DFT results

SrHfSi3O9 [No. 188] / r2SCAN / density ρ 4.317 g/cc / average nearest-neighbor distance 1.724 Å / lattice parameter along the a axis 6.617 Å / lattice parameter c 10.03 Å / mean separation ⟨d⟩ between strontium and its 6 closest neighbors 2.646 Å
γ-GaSe [R3m], sheet, 3 layers / PBE+D3(BJ) / average nearest-neighbor distance 2.461 Å / vertical distance between the top and bottom atoms 20.67 Å / average interlayer spacing 7.932 Å
3R-WS2 [R3m], sheet, 3 layers / HSE06@PBE / calculated bandgap energy 1.64 eV [experiment: WS2 (R3m): optical gap = 2.0 eV (nanostructure, 1 layer, 295 K, photoluminescence)]
Cd2ZnTe3 [I-4m2], (100) surface, 6.9 Å film / PBE+D3 / EA 3.57 eV